Simulation summary

Crystal	Space group	Case	Theory	Remark	Result	lab value
rhombohedral Y2AsTe	R3m, No. 160	-	r2SCAN	-	volume 27.2 Å³ per atom	-
GaAl2N3	Immm	-	PBEsol	-	shear modulus (Hill average) 193.8 GPa; Young's modulus (Hill average) 463.3 GPa; Poisson's ratio (Hill average) 0.195; longitudinal speed of sound in a polycrystal 9.835 km/s; transverse speed of sound in a polycrystal 6.053 km/s	-
rhombohedral Cs3K2AgSb2	R-3m, No. 166	-4.5% (0001) biaxial strain, out-of-plane dimension fixed	HSE06	without LO-TO splitting	highest zone-center phonon frequency 176 cm⁻¹	-
brannerite-type MnV2O6	C2/m, No. 12	-	PBEsol+U	-	calculated band gap 1.19 eV	band gap = 1.31 eV (powder, diffuse reflectance)
antiperovskite Mn3ZnN	-	-	PBEsol	-	lowest optical phonon at the zone centre (negative if imaginary) 157.0 cm⁻¹	-
SrV2O6	C2/m	+1.6% biaxial strain in the (010) plane	PBEsol	-	calculated band gap 2.54 eV	-
tetragonal AlCu3	P4/mmm, No. 123	-	TM	-	density of states within about 0.2 eV of the Fermi level 0.304 states/eV per atom; mean Fermi velocity 9.891 10⁵ m/s	-
monoclinic CuBi2CrO6	C2/m, No. 12	-	PBEsol	doubtful	volume 12.0 Å³ per atom	-
cubic Li2CuSb	F-43m, No. 216	-	PBEsol	without LO-TO splitting	highest zone-center phonon frequency 367 cm⁻¹	-
β-HgS	F-43m, No. 216	biaxially strained by +1% in the (001) plane	r2SCAN	without LO-TO splitting	highest zone-center phonon frequency 159 cm⁻¹	HgS (F-43m): highest zone-centre phonon = 177 cm⁻¹ (film, optical spectra)
Mn3Si	Pm-3m	-	MS-PBEl	-	formation energy -0.21 eV per atom	Mn3Si (Fm-3m): formation enthalpy = -25.6 kcal/mol, or -0.278 eV/atom (298 K)
trigonal Y2C	P-3m1, No. 164	-	r2SCAN	-	volume 23.3 Å³ per atom	Y2C (R-3m): volume = 22.71 Å³/atom (diffraction)